First-principles data

crystal	case	theory	volume [Å³ per atom]	measured
D0a Ni3Mo	+2.4% biaxial strain in the (010) plane	r2SCAN+rVV10	11.8	unstrained Ni3Mo (Pmmn): volume 11.90 Å³/atom (diffraction)